Calculated properties

| crystal | space group | system | functional | remark | result | observed |
|---|---|---|---|---|---|---|
| FeAl2O4 | Fd-3m | - | r2SCAN+D3 | D3 may have made this false | lattice constant a 8.110 Å | a = 8.135 Å (hercynite (spinel)) |
| FeB-type TiSi | Pnma | - | PBEsol | - | formation energy -0.85 eV/atom | formation enthalpy = -39.2 kcal/mol (orthorhombic) |
| Ca2CuO3 | Immm | - | r2SCAN+rVV10 | - | longitudinal speed of sound 7.25 km/s; transverse speed of sound 4.13 km/s; Debye temperature 581 K | Debye temperature = 521 K (single crystal, calorimetric, heat capacity) |
| C49 ZrSi₂ | - | - | r2SCAN | - | lattice constant b 14.880 Å; lattice constant c 3.662 Å | a = 3.706, b = 14.735, c = 3.672 Å (diffraction, on the paper's own axes) |
| InSb₂S₄Cl | #12 | r2SCAN+rVV10 optimized structure | an optimally tuned hybrid with spin-orbit coupling | - | calculated least direct gap 2.20 eV | band gap = 1.8 eV (UV-vis diffuse reflectance) |
| IrSe₂ | #62 | - | LAK | - | lattice constant a 21.389 Å; lattice constant b 3.807 Å; lattice constant c 6.059 Å | a = 20.94, b = 3.74, c = 5.93 Å (diffraction, on the paper's own axes) |
| CaC₂ | #139 | - | HSEsol | - | formation energy 0.02 eV/atom | formation enthalpy = -59.8 kJ/mol (C11, 298 K) |
| CrCl₂ | #58 | - | PBE | in its own antiferromagnetic order | magnetic moment 0.00 μB/atom | - |
| LaOBr | #129 | structure from r2SCAN relaxation | an optimally tuned hybrid with spin-orbit coupling | - | calculated band gap 6.47 eV | band gap = 5.35 eV (powder, diffuse reflectance) |
| β-Ga₂Se₃ | - | - | HSE06 | - | volume 25.4 Å³/atom | volume = 24.56 Å³/atom (diffraction) |
| hexagonal VB₂ | - | - | HSE06 | - | magnetic moment 0.03 μB/atom | - |
| YGa₂ | #191 | - | r2SCAN | - | formation energy -0.77 eV/atom | formation enthalpy = -204 kJ/mol, or -0.706 eV per atom (give or take 0.024, by direct synthesis calorimetry) |
| B₆P | #166 | - | BLYP | - | lattice constant a 6.026 Å; lattice constant c 11.940 Å | a = 5.984, c = 11.85 Å (boron carbide type, 300 K, X-ray diffraction) |
| LuMnO3 | P63cm | - | r2SCAN0 | - | volume 11.8 Å³/atom | volume = 11.96 Å³/atom (293 K, diffraction) |
| TlAsSe2 | P21/c | - | BEEF-vdW | it relaxed far from the starting structure | lattice constant a 6.565 Å; lattice constant b 25.274 Å; lattice constant c 13.182 Å; cell angle β 109.74 degrees | - |
| Fe₃Al₂Si₃O₁₂ | #230 | - | r2SCAN+D4 | - | calculated band gap 0.85 eV | - |